formula, symmetry, experiment, theory, E_form [eV per atom]
Mn₄B₆O₁₃, I4̄3m, -, r²SCAN+U, -2.49
MgCo₂, P6₃/mmc, -, r2SCAN, 0.01
Be₂SiCN₄, I4̄2m, -, r2SCAN, -0.81
BeZnP4, P212121, -, r²SCANh, -0.35
TiTa₂Nb₃Sn₂, C2, -, r2SCAN, -0.18
CdV2O4, I41/a, -, r²SCAN+U, -2.20
YIrH₆, P3₂21, -, r2SCAN, -0.53
2H-LiTaS₂, P6₃/mmc, -, r2SCAN, -1.45
ScHfTiN₃, P3m1, -, r2SCAN, -2.02
TmGeO, P6₃mc, -, r2SCAN, -2.42
YGeAsO₆, P3̄1c, -, r2SCAN, -2.31
BaMgZnGa₂N₄, P2/m, -, LDA, -0.76
RbKPt, Pnma, -, r²SCAN+rVV10, 0.01
Tl2W3Te7I6, P31m, -, r²SCAN+rVV10, -0.17
nevskite (BiSe), -, formation enthalpy = -46.1 kJ/mol (298.15 K), rev-vdW-DF2, -0.32
CuCdZnAlTe₄, I4̄, -, r2SCAN, -0.49
GeS, P6₃mc, "GeS (Pnma): formation enthalpy = -69 kJ/mol, or -0.358 eV/atom (298 K)", HSE06+D3, -0.17
CoWTe4, P63/mmc, -, r²SCAN+rVV10, -0.10
KMg4(PO4)3, Pnnm, -, r2SCAN, -2.82
stibiotantalite (TaSbO₄), -, -, r2SCAN, -2.42
KNbS₂, R3m, -, r²SCAN+rVV10, -1.43
DyNiAl₂, Cmcm, -, r²SCAN+rVV10, -0.68
Ru3Os6Ga3Al3GeSi8, P-1, -, PBEsol, -0.49
Gd9Ti6NbO28, Pm, -, r2SCAN, -3.57
Ge5AsTe4, I4/mmm, -, r²SCAN+rVV10, 0.05
PF₃, Pnma, -, HSEsol, -2.48
TiOS, I4/m, -, r²SCAN+rVV10, -2.38
Sc₂O₂S, P6₃/mmc, "formation enthalpy = -1828 kJ/mol (hexagonal, 298 K)", r2SCAN, -3.33
Cs₈SnSb₄, Fd3̄m, -, r2SCAN, -0.58
ordered Hf₀.₅Ti₀.₅O₂, I4₁/amd, "HfTiO4 (orthorhombic alpha-PbO2 type, disordered, Pbcn): formation enthalpy = -2034 kJ/mol (powder, 298 K, oxide-melt solution calorimetry with tabulated oxide enthalpies)", r2SCAN, -3.48
Pb4MgSe5, I4, -, r²SCAN+rVV10, -0.80
Tl₂AgGa₃Al₄S₁₂, P2₁, -, r2SCAN, -0.97